Relaxed structures from a DFT study of W on Sb's site in Sb2Se3 (Pnma)

They can include metastable forms and reference structures, such as a clean host or a free molecule. Learned potentials proposed many of the starting structures, and made any amorphous part.

A periodic cell (Sb23Se36W, charge -2, atomic moments summing to 0.9 μB), relaxed in r2SCAN+rVV10 with forces of up to 0.11 eV/Å left:
60
Lattice="0 0 -11.609 0 -11.9659 0 -12.0115 0 0" pbc="T T T"
Sb -4.218 -0.697 -11.362
Sb -4.238 -8.723 -11.28
Sb -4.337 -4.671 -11.206
Se -10.479 -1.471 -10.967
Se -10.522 -5.431 -10.862
Se -6.802 -0.491 -10.451
Se -6.727 -8.914 -10.372
Se -6.717 -4.762 -10.131
Sb -11.591 -10.618 -9.684
Sb -11.742 -3.35 -9.746
Se -3.481 -10.754 -9.457
Sb -11.871 -7.426 -9.431
Se -3.563 -6.803 -9.435
Se -3.65 -2.661 -9.409
Se -9.548 -10.979 -7.956
Se -9.639 -7.212 -7.976
Se -9.603 -3.148 -7.988
Sb -5.636 -10.741 -7.855
Sb -5.7 -6.758 -7.807
Sb -5.763 -2.765 -7.772
Se -0.758 -1.095 -7.169
Se -0.758 -5.097 -7.107
Se -0.726 -9.074 -7.01
Se -4.437 -8.735 -6.529
Se -4.52 -4.745 -6.516
Se -4.489 -0.768 -6.468
Sb -10.36 -1.144 -6.26
Sb -10.359 -5.109 -6.183
Sb -10.292 -9.113 -6.077
Sb -1.79 -11.178 -5.176
Se -7.453 -10.753 -5.186
Sb -1.808 -7.093 -5.236
Se -7.521 -6.814 -5.192
Sb -1.758 -3.075 -5.229
Se -7.558 -2.733 -5.131
Se -11.358 -3.101 -4.22
Se -11.4 -11.108 -4.132
Se -11.43 -7.043 -4.139
Sb -6.232 -8.765 -3.865
Sb -6.439 -4.777 -3.766
Sb -6.295 -0.775 -3.803
Se -2.532 -9.082 -3.424
Se -2.531 -5.05 -3.384
Se -2.47 -1.117 -3.349
Se -8.34 -8.847 -2.266
Se -8.618 -4.768 -2.266
Se -8.427 -0.569 -2.144
Sb -0.267 -9.079 -2.046
Sb -0.328 -5.118 -1.882
Sb -0.19 -1.097 -1.735
Se -5.33 -10.751 -1.586
Se -5.353 -2.793 -1.561
Se -5.36 -6.695 -1.536
Se -1.426 -10.984 -0.513
W -7.615 -10.657 -0.506
Se -1.479 -7.13 -0.538
Sb -7.777 -6.747 -0.511
Se -1.534 -3.094 -0.505
Sb -7.793 -2.62 -0.429
Se -9.932 -10.065 -0.021

A periodic cell (Sb23Se36W, charge -3, atomic moments summing to 2 μB), relaxed in r2SCAN+rVV10 with forces of up to 0.13 eV/Å left:
60
Lattice="0 0 -11.609 0 -11.9659 0 -12.0115 0 0" pbc="T T T"
Sb -4.251 -8.772 -11.316
Sb -4.256 -0.737 -11.332
Sb -4.339 -4.748 -11.163
Se -10.52 -5.479 -10.891
Se -10.498 -1.514 -10.924
Se -6.785 -0.625 -10.468
Se -6.748 -8.971 -10.429
Se -6.724 -4.852 -10.135
Sb -11.774 -3.436 -9.769
Sb -11.605 -10.566 -9.702
Se -3.539 -10.802 -9.467
Sb -11.876 -7.471 -9.404
Se -3.562 -6.868 -9.425
Se -3.64 -2.761 -9.397
Se -9.54 -10.992 -8.001
Se -9.625 -7.23 -7.996
Se -9.604 -3.216 -8.006
Sb -5.648 -10.791 -7.746
Sb -5.671 -6.821 -7.748
Sb -5.722 -2.812 -7.674
Se -0.756 -1.135 -7.204
Se -0.749 -5.149 -7.096
Se -0.713 -9.099 -7.024
Se -4.406 -8.822 -6.514
Se -4.5 -4.84 -6.469
Se -4.444 -0.846 -6.468
Sb -10.367 -1.206 -6.289
Sb -10.351 -5.129 -6.167
Sb -10.266 -9.156 -6.114
Sb -1.785 -11.235 -5.163
Se -7.454 -10.835 -5.196
Sb -1.799 -7.11 -5.243
Se -7.523 -6.893 -5.225
Sb -1.773 -3.091 -5.227
Se -7.556 -2.79 -5.167
Se -11.371 -11.143 -4.172
Se -11.344 -3.124 -4.246
Se -11.431 -7.096 -4.121
Sb -6.245 -8.851 -3.887
Sb -6.437 -4.874 -3.815
Sb -6.283 -0.888 -3.788
Se -2.571 -9.135 -3.449
Se -2.544 -5.07 -3.399
Se -2.442 -1.169 -3.364
Se -8.349 -8.92 -2.283
Se -8.621 -4.85 -2.322
Se -8.419 -0.671 -2.164
Sb -0.297 -9.144 -2.093
Sb -0.323 -5.15 -1.909
Se -5.269 -10.814 -1.605
Se -5.365 -6.774 -1.57
Se -5.371 -2.882 -1.585
Sb -0.08 -1.089 -1.622
Se -1.468 -7.167 -0.579
Se -1.481 -11.053 -0.533
W -7.588 -10.755 -0.536
Sb -7.764 -6.836 -0.518
Se -1.525 -3.12 -0.53
Sb -7.793 -2.754 -0.484
Se -10.051 -10.198 -0.125

A periodic cell (Sb23Se36W, charge -1, atomic moments summing to 1.7 μB), relaxed in r2SCAN+rVV10 with forces of up to 0.11 eV/Å left:
60
Lattice="0 0 -11.609 0 -11.9659 0 -12.0115 0 0" pbc="T T T"
Se -9.935 -9.971 -11.586
Sb -4.226 -8.709 -11.285
Sb -4.291 -0.684 -11.315
Sb -4.333 -4.677 -11.211
Se -10.492 -1.439 -10.958
Se -10.528 -5.407 -10.878
Se -6.703 -8.898 -10.371
Se -6.816 -0.519 -10.399
Se -6.702 -4.76 -10.108
Sb -11.551 -10.71 -9.693
Sb -11.731 -3.337 -9.731
Se -3.503 -10.744 -9.443
Sb -11.816 -7.426 -9.437
Se -3.543 -6.8 -9.431
Se -3.629 -2.658 -9.407
Se -9.603 -7.21 -7.983
Se -9.593 -3.16 -7.996
Se -9.511 -11.009 -7.95
Sb -5.64 -10.719 -7.808
Sb -5.692 -6.752 -7.834
Sb -5.745 -2.745 -7.782
Se -0.741 -1.094 -7.189
Se -0.747 -5.12 -7.134
Se -0.699 -9.087 -7.045
Se -4.432 -8.722 -6.506
Se -4.534 -4.732 -6.52
Se -4.49 -0.749 -6.442
Sb -10.349 -1.157 -6.251
Sb -10.349 -5.119 -6.198
Sb -10.277 -9.131 -6.093
Sb -1.783 -7.087 -5.253
Sb -1.764 -11.191 -5.226
Se -7.464 -10.751 -5.167
Se -7.523 -6.813 -5.182
Sb -1.76 -3.09 -5.244
Se -7.574 -2.724 -5.126
Se -11.386 -11.121 -4.161
Se -11.365 -3.118 -4.229
Se -11.429 -7.057 -4.143
Sb -6.236 -8.764 -3.859
Sb -6.444 -4.77 -3.778
Sb -6.315 -0.776 -3.781
Se -2.547 -9.096 -3.447
Se -2.547 -5.058 -3.415
Se -2.47 -1.123 -3.385
Se -8.351 -8.829 -2.253
Se -8.615 -4.765 -2.261
Sb -0.336 -9.077 -2.062
Se -8.442 -0.572 -2.11
Sb -0.348 -5.113 -1.901
Sb -0.22 -1.11 -1.767
Se -5.343 -10.731 -1.59
Se -5.355 -6.685 -1.523
Se -5.376 -2.792 -1.538
Se -1.437 -11.013 -0.502
W -7.62 -10.646 -0.48
Se -1.489 -7.121 -0.544
Sb -7.77 -6.744 -0.495
Se -1.543 -3.095 -0.519
Sb -7.817 -2.653 -0.429

A periodic cell (Sb23Se36W, charge -1, atomic moments summing to 1.7 μB), relaxed in r2SCAN+rVV10 with forces of up to 0.10 eV/Å left:
60
Lattice="0 0 -11.609 0 -11.9659 0 -12.0115 0 0" pbc="T T T"
Se -9.919 -9.397 -11.364
Sb -4.378 -1.022 -11.36
Sb -4.353 -9.132 -11.344
Sb -4.358 -5.054 -11.248
Se -10.051 -0.666 -11.137
Se -10.567 -5.163 -10.77
Se -6.837 -9.247 -10.412
Se -6.858 -0.917 -10.401
Se -6.74 -5.079 -10.188
Sb -11.63 -10.53 -9.798
Se -3.526 -11.048 -9.508
Se -3.636 -7.142 -9.503
Se -3.632 -3.001 -9.484
Sb -11.934 -7.263 -9.437
Sb -11.637 -3.211 -9.406
Se -9.585 -10.801 -7.953
Se -9.646 -7.026 -8.035
Se -9.448 -2.877 -7.988
Sb -5.636 -11.017 -7.811
Sb -5.72 -7.044 -7.825
Sb -5.701 -3.023 -7.773
Se -0.633 -4.804 -7.314
Se -0.705 -0.894 -7.128
Se -0.73 -8.854 -7.017
Se -4.43 -9.006 -6.531
Se -4.497 -5.039 -6.542
Se -4.408 -1.036 -6.516
Sb -10.277 -4.908 -6.204
Sb -10.302 -0.856 -6.19
Sb -10.257 -8.879 -6.143
Se -7.431 -11.079 -5.249
Sb -1.753 -10.956 -5.231
Se -7.535 -7.131 -5.18
Sb -1.792 -6.908 -5.158
Se -7.526 -3.019 -5.184
Sb -1.735 -2.849 -5.174
Se -11.369 -10.883 -4.186
Se -11.395 -6.783 -4.217
Se -11.325 -2.93 -4.208
Sb -6.287 -9.111 -3.837
Sb -6.452 -5.066 -3.808
Sb -6.291 -1.055 -3.776
Se -2.493 -8.863 -3.428
Se -2.42 -0.919 -3.374
Se -2.507 -4.847 -3.317
Se -8.456 -9.229 -2.29
Se -8.649 -5.063 -2.337
Se -8.512 -0.953 -2.253
Sb -0.217 -8.842 -1.961
Sb -0.293 -4.847 -1.801
Sb -0.065 -0.878 -1.833
Se -5.412 -7.032 -1.59
Se -5.482 -3.094 -1.567
Se -5.645 -11.073 -1.512
Se -1.409 -10.787 -0.602
Sb -7.797 -7.108 -0.516
Se -1.462 -6.92 -0.523
Sb -7.909 -3.03 -0.5
W -8.019 -11.105 -0.419
Se -1.344 -2.769 -0.445

A periodic cell (Sb47Se72W, charge +1, atomic moments summing to 1.7 μB), relaxed in r2SCAN+rVV10:
120
Lattice="0 11.9659 11.609 0 11.9659 -11.609 -12.0115 0 11.609" pbc="T T T"
Se -0.629 10.998 -7.299
Se -0.64 14.985 -7.291
Se -4.437 11.064 -6.409
Sb -1.722 8.997 -5.351
Sb -1.716 12.991 -5.337
Sb -6.348 11.037 -3.789
Se -2.551 7.009 -3.564
Se -2.512 10.991 -3.545
Se -2.519 14.975 -3.533
Se -8.52 11.039 -2.231
Sb -0.322 3.033 -1.99
Sb -0.401 7.006 -1.98
Sb -0.352 10.993 -1.965
Sb -0.341 14.973 -1.977
Sb -0.36 18.956 -1.978
Se -5.367 9.039 -1.454
Se -5.364 13.04 -1.463
Se -5.365 17.041 -1.47
Se -1.554 4.991 -0.618
Se -1.556 9.01 -0.608
Se -1.53 12.989 -0.61
Se -1.527 16.969 -0.61
Se -1.52 20.981 -0.623
Sb -7.759 9.028 -0.414
Sb -7.756 13.042 -0.439
Sb -4.293 7.064 0.443
Sb -4.27 19.059 0.399
Sb -4.26 11.053 0.462
Sb -4.25 15.049 0.479
Se -10.455 10.997 0.627
Se -6.655 7.043 1.536
Se -6.647 11.039 1.52
Se -6.634 15.045 1.533
Sb -11.643 13.001 1.971
Se -3.526 21.077 2.233
Se -3.563 4.986 2.254
Se -3.489 9.072 2.288
Se -3.477 13.031 2.283
Se -3.475 17.053 2.253
Se -9.465 9.009 3.552
Se -9.474 12.998 3.55
Se -9.485 16.981 3.557
Sb -5.691 9.027 3.756
Sb -5.677 13.079 3.796
Sb -5.666 17.067 3.753
Sb -5.677 21.051 3.876
Sb -5.73 5.044 3.96
Se -0.644 6.996 4.335
Se -0.642 10.991 4.318
Se -0.632 14.99 4.317
Se -0.622 18.975 4.288
Se -4.489 7.016 5.148
Se -4.483 19.086 5.137
Se -4.452 3.043 5.207
Se -4.558 11.046 5.245
Se -4.485 15.07 5.158
Sb -10.26 11.002 5.348
Sb -10.262 7.007 5.354
Sb -10.272 14.988 5.358
Sb -10.267 18.97 5.364
Sb -1.722 16.969 6.235
Sb -1.739 5.011 6.27
Sb -1.741 9.009 6.26
Sb -1.732 12.993 6.253
Se -7.505 5.039 6.444
Se -7.558 13.084 6.406
Se -7.525 21.028 6.428
Se -7.521 1.059 6.451
Se -7.583 9.065 6.501
Se -7.566 17.029 6.455
Se -11.361 5.033 7.294
Se -11.353 8.996 7.306
Se -11.348 12.988 7.32
Se -11.368 16.974 7.317
Sb -6.333 11.081 7.643
Sb -6.285 15.06 7.69
Sb -6.344 3.045 7.828
Sb -6.368 19.018 7.798
Sb -6.36 7.068 7.878
Se -2.495 15.005 8.048
Se -2.534 7.008 8.069
Se -2.5 11.004 8.065
Se -8.534 19.023 9.343
Se -8.526 3.077 9.369
Se -8.538 7.067 9.371
Se -8.339 14.857 9.48
Sb -0.314 10.992 9.623
Se -8.404 11.32 9.576
Se -5.168 13.016 9.935
Se -5.339 9.045 10.079
Se -5.349 17.065 10.131
Se -1.477 13.003 10.981
W -7.264 13.069 10.983
Sb -7.763 16.99 11.118
Sb -7.764 5.106 11.175
Sb -7.708 9.157 11.184
Sb -4.088 11.049 12.011
Sb -4.254 15.088 12.086
Se -10.457 3.033 12.238
Se -10.477 7.007 12.229
Se -10.426 14.954 12.218
Se -10.458 18.966 12.233
Se -10.466 10.978 12.255
Se -6.637 11.28 12.761
Se -6.792 14.82 12.835
Se -6.636 7.098 13.102
Sb -11.652 5.024 13.591
Sb -11.661 9.005 13.599
Sb -11.635 12.993 13.589
Sb -11.615 16.963 13.582
Sb -11.64 20.969 13.595
Se -3.484 13.049 13.845
Se -9.491 8.995 15.174
Se -9.479 12.986 15.183
Se -9.462 16.972 15.169
Sb -5.634 13.034 15.491
Sb -10.267 10.991 16.978
Sb -10.261 14.983 16.978
Se -11.374 8.991 18.915
Se -11.362 12.996 18.914

A periodic cell (Sb47Se72W, charge +3), relaxed in r2SCAN+rVV10:
120
Lattice="0 11.9659 11.609 0 11.9659 -11.609 -12.0115 0 11.609" pbc="T T T"
Se -0.646 10.968 -7.304
Se -0.65 14.957 -7.299
Se -4.442 11.019 -6.363
Sb -1.712 8.974 -5.333
Sb -1.706 12.961 -5.29
Sb -6.313 10.985 -3.725
Se -2.553 6.986 -3.553
Se -2.516 10.973 -3.507
Se -2.519 14.945 -3.505
Se -8.53 10.968 -2.233
Sb -0.331 3.001 -1.985
Sb -0.399 6.987 -1.987
Sb -0.394 18.933 -1.98
Sb -0.349 10.968 -1.942
Sb -0.348 14.95 -1.946
Se -5.361 8.979 -1.43
Se -5.364 12.97 -1.441
Se -5.361 16.964 -1.431
Se -1.537 4.965 -0.6
Se -1.541 8.981 -0.582
Se -1.518 12.959 -0.563
Se -1.539 16.939 -0.581
Se -1.539 20.955 -0.598
Sb -7.778 12.97 -0.459
Sb -7.786 8.911 -0.442
Sb -4.266 6.934 0.387
Sb -4.272 19.026 0.377
Sb -4.233 10.954 0.498
Sb -4.233 15.001 0.503
Se -10.471 10.964 0.623
Se -6.668 6.897 1.454
Se -6.62 10.968 1.587
Se -6.623 14.977 1.585
Sb -11.663 12.966 1.964
Se -3.566 4.914 2.28
Se -3.504 8.945 2.294
Se -3.468 12.973 2.33
Se -3.505 17.003 2.293
Se -3.568 21.037 2.281
Se -9.497 12.966 3.548
Se -9.471 8.975 3.557
Sb -5.775 12.972 3.607
Se -9.472 16.951 3.558
Sb -5.712 8.9 3.742
Sb -5.715 17.053 3.734
Sb -5.766 4.926 4.009
Sb -5.771 21.029 4.005
Se -0.638 6.959 4.331
Se -0.634 10.958 4.314
Se -0.634 14.963 4.316
Se -0.636 18.963 4.324
Se -4.485 6.889 5.143
Se -4.492 19.061 5.138
Se -4.439 2.962 5.247
Se -4.56 10.911 5.16
Se -4.564 15.036 5.154
Sb -10.287 10.967 5.342
Sb -10.292 14.963 5.346
Sb -10.271 6.983 5.365
Sb -10.272 18.945 5.368
Sb -1.718 8.975 6.242
Sb -1.724 12.958 6.247
Sb -1.715 16.948 6.235
Sb -1.717 4.984 6.281
Se -7.608 12.972 6.38
Se -7.502 1.005 6.488
Se -7.507 4.978 6.481
Se -7.579 8.962 6.497
Se -7.58 16.974 6.496
Se -7.504 20.961 6.48
Se -11.366 5.008 7.317
Se -11.358 8.976 7.343
Se -11.336 12.962 7.341
Se -11.361 16.946 7.348
Sb -6.2 10.98 7.432
Sb -6.192 14.958 7.425
Sb -6.301 18.941 7.844
Sb -6.316 2.988 7.88
Sb -6.302 6.993 7.854
Se -2.504 10.956 8.048
Se -2.5 14.966 8.041
Se -2.553 6.977 8.063
Se -8.529 3.006 9.377
Se -8.513 6.996 9.364
Se -8.507 18.942 9.366
Sb -0.334 10.952 9.627
Se -8.28 11.269 9.554
Se -8.276 14.674 9.553
Se -5.101 12.969 9.776
Se -5.282 8.978 10.088
Se -5.278 16.965 10.095
W -7.112 12.973 10.84
Se -1.488 12.962 10.984
Sb -7.785 5.063 11.169
Sb -7.651 9.037 11.154
Sb -7.65 16.903 11.156
Sb -4.122 14.994 12.134
Se -10.471 2.998 12.231
Se -10.465 6.989 12.218
Se -10.436 10.955 12.244
Sb -4.128 10.975 12.156
Se -10.431 14.965 12.243
Se -10.46 18.937 12.219
Se -6.739 11.257 12.734
Se -6.728 14.688 12.73
Se -6.671 7.081 13.061
Sb -11.637 4.999 13.594
Sb -11.638 8.985 13.583
Sb -11.608 12.963 13.578
Sb -11.631 16.941 13.581
Sb -11.639 20.932 13.595
Se -3.519 12.979 13.925
Se -9.479 8.962 15.185
Se -9.463 12.962 15.199
Se -9.473 16.96 15.181
Sb -5.715 12.976 15.638
Sb -10.269 10.963 16.984
Sb -10.267 14.964 16.982
Se -11.367 8.951 18.928
Se -11.369 12.963 18.921

A periodic cell (Sb47Se72W, charge +1, atomic moments summing to 1.6 μB), relaxed in r2SCAN+rVV10:
120
Lattice="0 11.9659 11.609 0 11.9659 -11.609 -12.0115 0 11.609" pbc="T T T"
Se -0.633 11.001 -7.305
Se -0.646 14.983 -7.294
Se -4.44 11.064 -6.414
Sb -1.724 9.007 -5.352
Sb -1.719 12.988 -5.339
Sb -6.346 11.041 -3.787
Se -2.543 7.013 -3.566
Se -2.516 10.995 -3.537
Se -2.515 14.976 -3.534
Se -8.521 11.034 -2.233
Sb -0.326 3.039 -1.991
Sb -0.395 7.011 -1.979
Sb -0.349 10.99 -1.964
Sb -0.339 14.974 -1.977
Sb -0.357 18.96 -1.981
Se -5.365 9.036 -1.454
Se -5.361 13.04 -1.468
Se -5.369 17.036 -1.474
Se -1.549 4.997 -0.611
Se -1.552 9.006 -0.602
Se -1.524 12.983 -0.606
Se -1.521 16.968 -0.609
Se -1.517 20.976 -0.62
Sb -7.757 9.026 -0.411
Sb -7.755 13.04 -0.441
Sb -4.293 7.059 0.445
Sb -4.275 19.058 0.404
Sb -4.258 11.049 0.467
Sb -4.247 15.044 0.484
Se -10.46 11.002 0.628
Se -6.655 7.04 1.535
Se -6.645 11.035 1.525
Se -6.635 15.045 1.534
Sb -11.646 13.002 1.973
Se -3.526 21.083 2.235
Se -3.552 4.995 2.268
Se -3.487 9.069 2.299
Se -3.467 13.024 2.292
Se -3.47 17.051 2.256
Se -9.465 9.01 3.547
Se -9.48 13 3.554
Se -9.48 16.99 3.552
Sb -5.668 17.068 3.746
Sb -5.696 9.015 3.755
Sb -5.678 13.07 3.792
Sb -5.684 21.054 3.871
Sb -5.74 5.026 3.955
Se -0.648 6.998 4.325
Se -0.642 10.992 4.316
Se -0.63 14.987 4.314
Se -0.62 18.979 4.294
Se -4.49 6.997 5.136
Se -4.487 15.068 5.149
Se -4.486 19.089 5.135
Se -4.45 3.028 5.199
Se -4.538 11.033 5.228
Sb -10.266 10.995 5.347
Sb -10.258 7.009 5.353
Sb -10.278 14.996 5.356
Sb -10.274 18.972 5.362
Sb -1.733 12.99 6.249
Sb -1.724 16.966 6.234
Sb -1.732 5.014 6.267
Sb -1.734 9.004 6.257
Se -7.52 1.058 6.449
Se -7.565 13.095 6.412
Se -7.53 21.035 6.43
Se -7.508 5.047 6.45
Se -7.584 9.069 6.501
Se -7.564 17.037 6.451
Se -11.362 5.037 7.295
Se -11.358 8.991 7.308
Se -11.352 12.987 7.319
Se -11.365 16.975 7.322
Sb -6.32 11.085 7.628
Sb -6.279 15.071 7.689
Sb -6.347 3.047 7.825
Sb -6.368 19.026 7.803
Sb -6.359 7.077 7.878
Se -2.5 14.997 8.046
Se -2.536 7.007 8.067
Se -2.495 10.998 8.06
Se -8.541 19.028 9.342
Se -8.522 3.079 9.373
Se -8.544 7.064 9.366
Se -8.34 14.855 9.481
Sb -0.314 10.991 9.622
Se -8.4 11.321 9.574
Se -5.169 13.015 9.933
Se -5.342 9.05 10.087
Se -5.346 17.064 10.133
Se -1.469 13.001 10.984
W -7.264 13.065 10.981
Sb -7.765 16.993 11.117
Sb -7.765 5.116 11.177
Sb -7.713 9.158 11.181
Sb -4.084 11.05 12.013
Sb -4.256 15.085 12.101
Se -10.461 3.038 12.239
Se -10.48 7.013 12.234
Se -10.433 14.954 12.224
Se -10.463 18.973 12.235
Se -10.461 10.978 12.258
Se -6.638 11.275 12.756
Se -6.801 14.822 12.83
Se -6.642 7.104 13.106
Sb -11.653 5.025 13.596
Sb -11.664 9.004 13.603
Sb -11.634 12.985 13.593
Sb -11.615 16.964 13.587
Sb -11.644 20.971 13.599
Se -3.477 13.042 13.855
Se -9.489 8.996 15.168
Se -9.474 12.984 15.18
Se -9.455 16.972 15.167
Sb -5.645 13.025 15.486
Sb -10.27 10.99 16.975
Sb -10.259 14.984 16.977
Se -11.37 8.996 18.919
Se -11.365 12.996 18.916

A periodic cell (Sb47Se72W, charge -1, atomic moments summing to 1.9 μB), relaxed in r2SCAN+rVV10:
120
Lattice="0 11.9659 11.609 0 11.9659 -11.609 -12.0115 0 11.609" pbc="T T T"
Se -0.64 10.919 -7.3
Se -0.654 14.892 -7.263
Se -4.466 11.112 -6.442
Sb -1.734 8.813 -5.415
Sb -1.754 12.852 -5.318
Sb -6.361 11.08 -3.789
Se -2.546 6.905 -3.588
Se -2.54 10.886 -3.541
Se -2.539 14.857 -3.495
Se -8.526 11.082 -2.221
Sb -0.293 14.815 -2.05
Sb -0.371 2.943 -2.003
Sb -0.396 6.916 -2.021
Sb -0.375 10.868 -2.004
Sb -0.359 18.87 -1.974
Se -5.36 9.076 -1.482
Se -5.354 13.068 -1.463
Se -1.554 4.932 -0.635
Se -1.567 8.881 -0.621
Se -1.501 12.878 -0.608
Se -1.43 16.835 -0.596
Se -1.533 20.887 -0.604
Sb -7.732 9.064 -0.424
Sb -7.74 13.084 -0.425
Sb -4.243 15.117 0.448
Sb -4.279 19.164 0.442
Sb -4.264 7.085 0.466
Sb -4.243 11.094 0.457
Se -10.474 10.942 0.649
Se -6.648 7.071 1.512
Se -6.624 11.059 1.526
Se -6.618 15.084 1.527
Sb -11.664 12.918 2.021
Se -3.542 5.036 2.232
Se -3.451 13.077 2.24
Se -3.464 17.119 2.229
Se -3.584 21.173 2.182
Se -3.478 9.07 2.28
Se -9.488 8.923 3.559
Se -9.479 12.918 3.568
Se -9.51 16.89 3.589
Sb -5.657 17.083 3.731
Sb -5.657 9.077 3.804
Sb -5.629 13.067 3.795
Sb -5.688 21.094 3.826
Sb -5.681 5.085 3.855
Se -0.652 14.877 4.316
Se -0.641 18.881 4.299
Se -0.679 6.871 4.399
Se -0.675 10.88 4.353
Se -4.445 15.098 5.105
Se -4.499 19.132 5.121
Se -4.463 3.078 5.182
Se -4.503 7.04 5.182
Se -4.473 11.062 5.178
Sb -10.27 6.884 5.365
Sb -10.269 10.862 5.361
Sb -10.28 14.866 5.382
Sb -10.293 18.86 5.41
Sb -1.733 12.878 6.213
Sb -1.716 16.809 6.178
Sb -1.766 4.903 6.319
Sb -1.76 8.912 6.269
Se -7.542 5.065 6.448
Se -7.504 13.114 6.421
Se -7.519 17.067 6.423
Se -7.544 21.085 6.426
Se -7.533 1.105 6.454
Se -7.582 9.126 6.506
Se -11.366 4.922 7.284
Se -11.372 8.911 7.293
Se -11.375 12.879 7.349
Se -11.392 16.861 7.372
Sb -6.255 15.092 7.728
Sb -6.366 3.098 7.831
Sb -6.417 7.096 7.834
Sb -6.384 11.125 7.849
Sb -6.364 19.072 7.776
Se -2.52 14.907 8.031
Se -2.555 6.904 8.113
Se -2.546 10.917 8.07
Se -8.53 19.077 9.33
Se -8.533 3.087 9.387
Se -8.578 7.084 9.368
Se -8.375 15.021 9.359
Se -8.498 11.339 9.516
Sb -0.373 10.912 9.612
Se -5.362 13.129 10.049
Se -5.379 5.111 10.113
Se -5.406 9.106 10.073
Se -5.349 17.113 10.087
Se -1.525 12.92 10.992
W -7.67 13.222 11.15
Sb -7.753 17.043 11.103
Sb -7.754 5.163 11.172
Sb -7.784 9.249 11.17
Se -10.015 14.141 11.796
Sb -4.311 11.216 11.86
Sb -4.24 15.082 11.928
Se -10.438 18.938 12.246
Se -10.482 2.942 12.254
Se -10.496 6.872 12.255
Se -10.491 10.664 12.259
Se -6.818 11.361 12.806
Se -6.705 14.96 12.858
Se -6.666 7.143 13.105
Sb -11.504 12.785 13.437
Sb -11.552 16.893 13.467
Sb -11.676 4.894 13.615
Sb -11.732 8.794 13.617
Sb -11.664 20.911 13.574
Se -3.543 13.083 13.779
Se -9.553 8.867 15.207
Se -9.457 12.848 15.197
Se -9.452 16.881 15.156
Sb -5.655 13.093 15.442
Sb -10.26 14.882 16.933
Sb -10.298 10.885 17.003
Se -11.379 12.903 18.92
Se -11.4 8.899 18.958

A periodic cell (Sb47Se72W, atomic moments summing to 2.5 μB), relaxed in r2SCAN+rVV10:
120
Lattice="0 11.9659 11.609 0 11.9659 -11.609 -12.0115 0 11.609" pbc="T T T"
Se -0.628 11.021 -7.319
Se -0.644 15.012 -7.294
Sb -1.727 9.025 -5.375
Sb -1.729 13.013 -5.363
Sb -6.366 11.058 -3.804
Se -2.525 7.036 -3.573
Se -2.506 11.006 -3.563
Se -2.52 14.987 -3.542
Se -8.533 11.053 -2.241
Sb -0.332 3.059 -1.999
Sb -0.362 7.036 -1.991
Sb -0.338 11.011 -1.98
Sb -0.335 14.988 -1.989
Sb -0.361 18.981 -1.976
Se -5.372 9.054 -1.489
Se -5.368 13.055 -1.485
Se -1.539 5.043 -0.637
Se -1.538 9.027 -0.628
Se -1.529 12.995 -0.633
Se -1.515 16.97 -0.613
Se -1.534 20.994 -0.623
Sb -7.751 9.039 -0.436
Sb -7.752 13.049 -0.437
Sb -4.266 11.062 0.446
Sb -4.262 15.071 0.449
Sb -4.282 19.085 0.438
Sb -4.269 7.059 0.456
Se -10.468 11.028 0.63
Se -6.646 7.055 1.511
Se -6.644 11.054 1.508
Se -6.643 15.06 1.503
Sb -11.65 13.025 1.98
Se -3.536 5.019 2.225
Se -3.477 13.061 2.245
Se -3.479 17.062 2.25
Se -3.549 21.106 2.215
Se -3.48 9.066 2.262
Se -9.466 9.029 3.536
Se -9.473 13.029 3.543
Se -9.491 17.01 3.557
Sb -5.658 9.07 3.798
Sb -5.644 13.063 3.822
Sb -5.66 17.052 3.775
Sb -5.677 21.053 3.844
Sb -5.667 5.079 3.852
Se -0.652 7.028 4.327
Se -0.65 11.01 4.332
Se -0.632 15.001 4.309
Se -0.614 18.98 4.265
Se -4.499 19.081 5.146
Se -4.461 3.067 5.174
Se -4.493 7.044 5.166
Se -4.472 11.056 5.179
Se -4.469 15.066 5.167
Se -4.461 23.046 5.168
Sb -10.252 7.028 5.339
Sb -10.255 11.018 5.345
Sb -10.27 15.005 5.36
Sb -10.278 18.989 5.371
Sb -1.729 16.993 6.234
Sb -1.747 5.031 6.265
Sb -1.752 9.027 6.268
Sb -1.743 13.014 6.252
Se -7.539 1.086 6.436
Se -7.544 5.068 6.434
Se -7.538 13.064 6.432
Se -7.542 21.041 6.427
Se -7.572 9.104 6.483
Se -7.567 17.016 6.466
Se -11.36 5.05 7.283
Se -11.35 9.018 7.268
Se -11.358 13.005 7.3
Se -11.375 16.994 7.315
Sb -6.373 3.08 7.809
Sb -6.401 7.078 7.828
Sb -6.359 11.081 7.802
Sb -6.343 15.04 7.785
Sb -6.385 19.026 7.799
Se -2.542 7.021 8.076
Se -2.519 11.029 8.069
Se -2.512 15.028 8.052
Se -8.539 3.082 9.37
Se -8.564 7.087 9.361
Se -8.542 19.03 9.354
Se -8.437 11.279 9.535
Se -8.42 14.881 9.512
Sb -0.335 11.012 9.621
Se -5.38 5.094 10.114
Se -5.383 9.067 10.103
Se -5.295 13.066 10.071
Se -5.363 17.059 10.108
Se -1.495 13.028 10.977
Sb -7.759 5.11 11.17
Sb -7.768 9.154 11.172
W -7.497 13.09 11.151
Sb -7.752 16.997 11.16
Sb -4.218 11.112 11.946
Sb -4.208 15.036 11.945
Se -10.469 3.064 12.24
Se -10.482 7.037 12.242
Se -10.465 11.014 12.247
Se -10.421 14.929 12.226
Se -10.466 18.986 12.237
Se -6.724 11.263 12.847
Se -6.702 14.889 12.858
Se -6.654 7.096 13.112
Sb -11.663 5.045 13.597
Sb -11.663 9.025 13.603
Sb -11.658 12.999 13.599
Sb -11.607 16.971 13.593
Sb -11.651 20.989 13.595
Se -3.486 13.058 13.808
Se -9.496 9.02 15.174
Se -9.493 12.992 15.179
Se -9.448 16.976 15.156
Sb -5.634 13.063 15.424
Sb -10.274 11.01 16.987
Sb -10.261 14.997 16.977
Se -11.384 9.013 18.929
Se -11.372 13.017 18.92
